DFT results

[HSE] B2Al4P5As [P3m1, No. 156], +0.75% (0001) biaxial strain (remark: without LO-TO splitting): top optical phonon = 729 cm⁻¹
[HSE] CaNiC [P42/mmc] (remark: without LO-TO splitting): top optical phonon = 821 cm⁻¹
[r²SCAN] 15R-ZnS [R3m], +3.6% uniaxial strain along [11-20], other dimensions held (remark: without LO-TO splitting): top optical phonon = 329 cm⁻¹ [measured: unstrained ZnS (F-43m): highest zone-centre phonon 277.5 cm⁻¹ (16 K, Raman scattering)]
[r²SCAN] α-ThSi2-type LaSi2 [I41/amd] (remark: without LO-TO splitting): top optical phonon = 418 cm⁻¹
[MACE-MPA-0+D3(BJ) (machine-learned potential)] Sc2Cu2SeSTe2 [C2, No. 5], lattice parameters set to Cu2Ga2SeSTe2 values (remark: without LO-TO splitting): top optical phonon = 384 cm⁻¹
[GGA-PBEsol] Ga2Ni2RuCuCr2 [C222, No. 21] (remark: not the ground state; without LO-TO splitting): top optical phonon = 285 cm⁻¹
[PET-OMat-S (machine-learned potential)] Zr2N [I4_1/amd, No. 141], (001) biaxial strain, ε∥ = +4.5%, ε⊥ = 0 (remark: without LO-TO splitting): top optical phonon = 502 cm⁻¹
[HSE] Y2ZnIn [Fm-3m], +1% biaxial strain in the (110) plane (remark: without LO-TO splitting): top optical phonon = 153 cm⁻¹
[GGA-PBEsol] Hf2AlO [P63/mmc] (remark: without LO-TO splitting): top optical phonon = 473 cm⁻¹
[GGA-PBEsol] VSnGe2 [Pmc2_1, No. 26] (remark: without LO-TO splitting): top optical phonon = 320 cm⁻¹
[PET-MAD-S 1.6 (machine-learned potential)] CsAlF4 [P4/mmm], on the lattice of RbAlF4 (remark: without LO-TO splitting): top optical phonon = 720 cm⁻¹
[GGA-PBEsol] Sn5S2Se2Te [R3m], on the lattice of Ge5S2Se2Te (remark: doubtful: it relaxed to a cell whose proportions differ from the given one's by over 8%; without LO-TO splitting): top optical phonon = 259 cm⁻¹
[PET-OMat-S (machine-learned potential)] Ga2In2Mg4SrBa [Amm2, No. 38] (remark: without LO-TO splitting): top optical phonon = 219 cm⁻¹
[r²SCAN] KIBr2 [P6_3/mmc, No. 194] (remark: without LO-TO splitting): top optical phonon = 204 cm⁻¹
[HSE03] PbPtAsO6 [P312, No. 149] (remark: without LO-TO splitting): top optical phonon = 666 cm⁻¹
[GGA-PBEsol] TiRhIrIn [F-43m] (remark: without LO-TO splitting): top optical phonon = 206 cm⁻¹
[PET-OMat-S (machine-learned potential)] CuCo3NbTa [R3m, No. 160], +1.5% (0001) biaxial strain (remark: without LO-TO splitting): top optical phonon = 372 cm⁻¹
[r²SCAN] CoZrMg [Cmcm, No. 63], external pressure of 9 GPa (remark: without LO-TO splitting): top optical phonon = 325 cm⁻¹
[vdW-DF2] Sb4Se4TeS [P2/m], -1.5% biaxial strain in the (001) plane (remark: without LO-TO splitting): top optical phonon = 185 cm⁻¹
[r²SCAN] Rh5Ta3 [Cmmm, No. 65], -0.8% (001) biaxial strain (remark: without LO-TO splitting): top optical phonon = 220 cm⁻¹
[MACE-MPA-0 (machine-learned potential)] MoV6 [R-3, No. 148], -1.5% (0001) biaxial strain (remark: without LO-TO splitting): top optical phonon = 254 cm⁻¹
[PET-MAD-S 1.6 (machine-learned potential)] Al2AsBi [I-42d, No. 122] (remark: without LO-TO splitting): top optical phonon = 354 cm⁻¹
[r²SCAN] MgRu2V [Fm-3m, No. 225], external pressure of 10 GPa (remark: without LO-TO splitting): top optical phonon = 386 cm⁻¹
[GGA-PBEsol] PdAg [C2/m] (remark: without LO-TO splitting): top optical phonon = 211 cm⁻¹